Computed values

Task: estimate the PBEsol result for TiTaW2Co12 (Amm2) (-0.75% biaxial strain in the (001) plane).
Answer: V/N 11.1 Å³/atom

Q: What does EAM (force field) give for Ti3W4 (Fmmm)?
A: The wavenumber of the lowest-lying optical phonon at the Brillouin zone centre (negative if imaginary) is 22.71 cm-1.

Task: estimate the PBEsol result for TiMo$_{3}$Al$_{2}$C$_{2}$ (P3m1) (+1% uniaxial deformation along [0001]) (remark: doubtful: the k-mesh, or the interpolation on it, may be too coarse).
Answer: density of states within about 0.2 eV of the Fermi energy 0.386 states/eV per atom

Q: What does PBEsol give for WReSe$_{4}$ (P$\bar{6}$m2)?
A: The density of states within about 0.2 eV of the Fermi energy is 0.616 states/eV per atom and the highest spin moment of any atom is 0.000 μ_B.

Q: What does HSE03 give for a sheet of SnSSe?
A: The calculated E$_{g}$ (direct) is 1.124 eV.

Task: estimate the PBEsol result for BaPbZr$_{2}$O$_{6}$ (P4/mmm).
Answer: wavenumber of the lowest-lying optical phonon at the Brillouin zone centre (negative if imaginary) -94.69 cm-1

Task: estimate the PBEsol result for MnCoB$_{2}$ (Pmn2$_{1}$).
Answer: formation enthalpy -0.46 eV atom⁻¹

Task: estimate the r2SCAN result for In3GaSe4 (I-42m).
Answer: formation enthalpy -0.57 eV atom⁻¹

Q: What does PBEsol give for TiMoN (C2/c)?
A: The calculated band gap is 0.00 eV.

Task: estimate the PBEsol result for Sn2CdZnO4 (P4/mmm).
Answer: c$_{33}$ 189.6 GPa, c$_{44}$ 34.15 GPa, polycrystalline Poisson's ratio ν (Hill average) 0.372, longitudinal acoustic velocity (polycrystalline average) 4.877 km/s, polycrystalline transverse sound velocity 2.199 km/s and Θ$_{D}$ (elastic) 307.9 K

Task: estimate the LDA result for B$_{2}$O$_{3}$ (R$\bar{3}$c) (+3% biaxial strain parallel to (0001), zero out-of-plane strain).
Answer: calculated E$_{g}$ (direct) 4.327 eV

Task: estimate the PBE result for GeO8SnTi2 (Pmmm) (-0.8% uniaxial strain parallel to [001]).
Answer: calculated band gap 1.28 eV

Q: What does PBE give for TaWMo$_{2}$P$_{4}$ (Cm) ((100) biaxial strain, ε = +2%)?
A: The density of states within about 0.2 eV of the Fermi energy is 0.541 states/eV per atom, the ΔE vs. the undeformed cell is 16.03 meV atom⁻¹ and the mean in-plane stress σ$_{∥}$ (positive = tensile) is 8.368 GPa.

Q: What does PBE give for Ga$_{2}$AlAsSb$_{2}$ (P3m1)?
A: The unit-cell parameter a is 4.301 angstrom, the lattice parameter c is 10.50 angstrom, the theoretical density is 4.786 g cm⁻³ and the average distance from each atom to its closest neighbor is 2.589 angstrom.

Q: What does PBE give for Ba$_{2}$Pd$_{4}$PAs$_{3}$ (P4mm)?
A: The unit-cell parameter a is 4.376 angstrom, the lattice parameter c is 11.69 angstrom, the theoretical density is 7.091 g cm⁻³, the average distance from each atom to its closest neighbor is 2.710 angstrom, the shortest P–neighbor distance in the first coordination shell is 2.450 angstrom and the maximum first-shell bond length around phosphorus is 2.531 angstrom.

Q: What does MACE-MPA-0 (machine-learned potential) give for MnCrB$_{7}$C (Pm) (remark: without LO-TO splitting)?
A: The maximum zone-center phonon frequency (no LO-TO splitting) is 810 cm-1.

Q: What does r2SCAN give for Hf$_{8}$C$_{3}$N$_{3}$ (C2/m) (+2% biaxial strain parallel to (001), zero out-of-plane strain)?
A: The average distance from each atom to its closest neighbor is 2.252 angstrom, the shortest Hf–neighbor distance in the first coordination shell is 2.207 angstrom and the maximum first-shell bond length around hafnium is 2.363 angstrom.

Task: estimate the PW91 result for ordered PtGe$_{0.5}$Si$_{0.5}$ (P4/mmm).
Answer: density of states within about 0.2 eV of the Fermi energy 0.498 states/eV per atom and Fermi velocity averaged over the Fermi surface 6.508 10⁵ m/s

Q: What does rigid-ion Morse (force field) give for MnGeO$_{3}$ (R3c) (pressure: 10 GPa) (remark: not the ground state; doubtful)?
A: The V/N is 9.5 Å³/atom.
Experiment gives MnGeO3 (Pbca) at ambient pressure a volume of 12.07 Å³/atom (diffraction).

Q: What does PBE0@PBE give for ordered MoS$_{1.5}$Se$_{0.5}$ (P3m1)?
A: The calculated band gap is 1.83 eV.
When MoS1.5Se0.5 (alloy, P63/mmc) is measured, the optical gap is 1.79 eV (1 layer, photoluminescence).

Task: estimate the r2SCAN+rVV10 result for TaSi (Cmmm).
Answer: density of states within about 0.2 eV of the Fermi energy 0.385 states/eV per atom and Fermi velocity averaged over the Fermi surface 8.864 10⁵ m/s

Q: What does PBE give for Hf$_{3}$TiNb$_{2}$N$_{6}$ (C2/m) (+3% uniaxial deformation along [001])?
A: The V/N is 11.2 Å³/atom.

Task: estimate the PW91 result for Mg$_{3}$Pt$_{3}$As$_{4}$ (P$\bar{4}$3m).
Answer: density of states within about 0.2 eV of the Fermi energy 0.524 states/eV per atom

Task: estimate the PBEsol result for Ca$_{2}$Y$_{2}$CAs$_{2}$ (P$\bar{6}$m2).
Answer: formation enthalpy -0.63 eV atom⁻¹

Q: What does PBEsol give for Li$_{2}$TiF$_{6}$ (P4$_{2}$/mnm) ((001) biaxial strain, ε = -4.5%)?
A: The mean in-plane stress σ$_{∥}$ (positive = tensile) is -6.354 GPa.

Task: estimate the SevenNet-l3i5 (machine-learned potential) result for MgZn2O3 (Imm2) (+3% biaxial strain in the (001) plane, other dimensions held).
Answer: ΔE vs. the undeformed cell 17.11 meV atom⁻¹ and mean in-plane stress σ$_{∥}$ (positive = tensile) 6.955 GPa

Task: estimate the PET-OMat-S (machine-learned potential) result for Fe2Co4CdSi (R-3m).
Answer: c$_{44}$ 72.07 GPa

Task: estimate the HSE03 result for Ca$_{2}$FeTaO$_{6}$ (P4/mmm).
Answer: highest spin moment of any atom 4.252 μ_B

Task: estimate the PBEsol+U result for Mg$_{4}$HfTiSe$_{8}$ (P222$_{1}$).
Answer: calculated E$_{g}$ (direct) 0.893 eV

Task: estimate the GLLB-SC result for Ga$_{2}$AlAs$_{3}$ (Imm2) (+4.5% biaxial strain parallel to (001), zero out-of-plane strain).
Answer: electron band mass 0.04 m₀

Task: estimate the PBE result for Co$_{2}$FeAl (Cmmm) (Cmmm atomic arrangement with 67% mixed pairs).
Answer: density of states within about 0.4 eV of the Fermi energy 0.441 states/eV per atom, spin polarisation near the Fermi level -0.30 % and highest spin moment of any atom 2.735 μ_B
As measured, CoFe0.5Al0.5 (Pm-3m) has an ordered moment of 2.68 μB (film, 10 nm, for Fe, 300 K, XMCD sum rules).

Task: estimate the LDA result for a two-dimensional crystal of ZrSn$_{2}$S$_{6}$.
Answer: formation enthalpy -0.84 eV atom⁻¹